DFT results

Compound & Symmetry & Case & Method & Remark & Result & experiment \\
\hline
ThZr2O6 & C2/m & - & r2SCAN meta-GGA & - & formation energy per atom -3.83 eV/atom & - \\
Pd₂Ni₂GeSi₃ & Pm & - & DFT (PBE) & - & mean atomic volume 14.1 Å3/atom & - \\
ordered In₂S₁.₅Te₁.₅ & C2/m & at p = 3 GPa & PBE+D3(BJ) & - & calculated energy gap 0.00 eV & - \\
TiMn₂ & P6₃/mmc & ε_[11̄00] = -1.5%, uniaxial & rSCAN & - & electronic density of states near the Fermi level (within about 0.4 eV) 1.182 states/eV per atom & - \\
In5AlN6 & P-4m2 & +1.5% biaxial strain in the (001) plane & r2SCAN meta-GGA & - & mean atomic volume 14.8 Å3/atom & - \\
YLuSe₂F₂ & R3̄m & -1.6% equibiaxial strain in (0001) & DFT (PBEsol) & - & hole eff. mass (directional harmonic avg.) 0.394 m₀; strain energy 5.512 meV per atom; average in-plane stress (tensile positive) -2.781 GPa & - \\
InCuSnBi & P3m1 & - & DFT (PBEsol) & - & electronic density of states near the Fermi level (within about 0.2 eV) 0.506 states/eV per atom; mean Fermi speed 8.471 10⁵ m/s & - \\
ZrTiSi4 & Amm2 & at 12 GPa & DFT (PBEsol) & - & electronic density of states near the Fermi level (within about 0.2 eV) 0.217 states/eV per atom & - \\
KBiSn₂O₆ & Amm2 & under uniaxial strain of +2% in the [010] direction, other dimensions fixed & DFT-LDA & - & hole eff. mass (directional harmonic avg.) 1.661 m₀ & - \\
Ca₂CuFeO₄ & P4/mmm & +1.2% equibiaxial strain in (001) & PBE+rVV10L & - & magnetic moment per atom 0.43 Bohr magnetons per atom & - \\
ZnGeN2 & R3m & - & SevenNet-l3i5 (machine-learned potential) & - & arithmetic mean of the Voigt and Reuss shear moduli 72.85 GPa; modulus of elasticity (Hill average) 189.3 GPa; stiffness matrix element C11 281.9 GPa; stiffness matrix element C12 125.2 GPa; stiffness matrix element C13 76.34 GPa; stiffness matrix element C33 295.3 GPa & - \\
strontium magnesium tetrafluoride & Cmc2₁ & - & PBE0@PBE & - & calculated energy gap 9.65 eV & - \\
Ti₂PdNiSi₄ & Pm & - & WC & doubtful: it includes the strain energy of another functional's geometry & formation energy per atom -0.49 eV/atom & - \\
hcp elemental magnesium & P6₃/mmc & (101̄0)-plane biaxial strain: +3%, cell clamped out of plane & MEAM (force field) & without LO-TO splitting & maximum zone-center phonon frequency (no LO-TO splitting) 214 1/cm & unstrained Mg (hcp, P63/mmc): highest zone-centre phonon 7.23 THz (290 K, Γ3+ mode, from force-constant fit to measured phonon data) \\
fcc copper & - & - & r2SCAN meta-GGA & - & bulk modulus K 164 GPa & bulk modulus 139 GPa (99.90% pure) \\
BeCdSSe & R3m & - & PET-MAD-S 1.6+D3(BJ) (machine-learned potential) & - & formation energy per atom -0.87 eV/atom & - \\
GeO2 & C2221 & - & DFT (PBE) & - & mean atomic volume 17.0 Å3/atom & GeO2 (P42/mnm): volume 9.22 Å³/atom (diffraction) \\
In₃Ga₃AsSb₅ & Cm & - & PET-OMAD-S (machine-learned potential) & without LO-TO splitting & maximum zone-center phonon frequency (no LO-TO splitting) 231 1/cm & - \\
ZrTi₂VC₄ & Pmmm & -1.2% equibiaxial strain in (001) & PBE+SOC & - & electronic density of states near the Fermi level (within about 0.2 eV) 0.315 states/eV per atom & - \\
InGa₃TeSe₃ & P3m1 & under +1.2% shear between [11̄00] and [112̄0] & PBE+D3 & doubtful: the gap is so narrow that the bands may be inverted & effective mass of electrons 0.06 m₀ & - \\
Cd5S4Se & C2/m & - & DFT (PBE) & - & theoretical density 5.972 g/cm³; ⟨d_NN⟩ 2.718 Å; a-axis length 13.02 Å; unit-cell parameter b 3.923 Å; c 9.623 Å; cell angle beta (conventional cell) 119.5 ° & - \\
antimony(III) sulfide & R3̄m & -0.75% equibiaxial strain in (0001) & PBE+D3(BJ) & - & lowest Γ-point phonon frequency excluding acoustic modes (imaginary reported as negative) 56.96 1/cm & - \\
Sn₃S₄Se₂ & P3̄m1 & +1.5% equibiaxial strain in (0001) & revPBE+D3 & - & calculated energy gap 0.78 eV & - \\
2H-YCuO₂ & P6₃/mmc & at p = 6 GPa & DFT (PBE) & - & a-axis length 3.481 Å; c 11.36 Å; theoretical density 5.138 g/cm³; ⟨d_NN⟩ 1.924 Å; shortest O–neighbor distance in the first coordination shell 1.812 Å; longest O bond length in the first coordination shell 1.812 Å & YCuO2 (P63/mmc) at ambient pressure: a = 3.522, c = 11.42 Å (powder) \\
Li₂Ag₄O₃ & P3̄m1 & - & DFT (PBE) & doubtful: it includes the strain energy of another functional's geometry & formation energy per atom -0.42 eV/atom & - \\
Si2GeO6 & C222 & +1% biaxial strain in the (100) plane & DFT (PBEsol) & - & mean atomic volume 14.8 Å3/atom & - \\
RuAl₂Co & Fm3̄m & - & AM05 & - & mean Fermi speed 4.582 10⁵ m/s & - \\
Sr₂WO₄ & I4/mmm & - & DFT (PBEsol) & - & theoretical density 7.267 g/cm³; ⟨d_NN⟩ 2.115 Å; a-axis length 3.888 Å; c 12.79 Å; average W-site bond length (6 nearest neighbors) 1.993 Å & - \\
titanium monosilicide & Cmmm & - & LAK & - & mean atomic volume 14.7 Å3/atom & - \\
PdCuSn₈ & C222 & ε_[100] = +1.2%, uniaxial & DFT (PBE) & - & longest Cu bond length in the first coordination shell 2.831 Å; mean lateral strain ε_lat -0.464 % & - \\
ordered Cd₀.₂Mg₀.₈S & R3m & - & r2SCAN meta-GGA & - & formation energy per atom -1.48 eV/atom & - \\
NaMgAlS₃ & C2/c & - & DFT (PBEsol) & without LO-TO splitting & maximum zone-center phonon frequency (no LO-TO splitting) 540 1/cm & - \\